Simulation summary

orthorhombic Sr2OSe (Pmmn, #59) was studied in HSE06 hybrid DFT, where its volume per atom equals 24.6 Å3/atom.

orthorhombic CaGe2O3 (Pnma, #62) was studied in HSE06+D3, where its volume per atom equals 15.5 Å3/atom.

tetragonal BeCdGe2P4 (I-4, #82) was studied in r²SCANh, where its volume per atom equals 19.8 Å3/atom.

Within r²SCAN+rVV10, orthorhombic Ac3InS6 (Cmc21, #36) is found to have a volume per atom of 29.1 Å3/atom.

La5O2NS4 (P21/m) was studied in HSE06+D3, where its volume per atom equals 22.9 Å3/atom.

Within r2SCAN meta-GGA, Heusler Co2ZrSn (Fm-3m) is found to have a volume per atom of 15.3 Å3/atom. Experimentally, it has a volume of 15.13 Å³/atom (diffraction).

monoclinic CuCdGaS3 (Cc, #9) was studied in r²SCAN+rVV10, where its volume per atom equals 20.4 Å3/atom.

Mg3BN3 (P63cm) (no spin) was studied in r2SCAN meta-GGA, where its volume per atom equals 12.4 Å3/atom. As measured, Mg3BN3 (P63/mmc) has a volume of 12.46 Å³/atom (diffraction).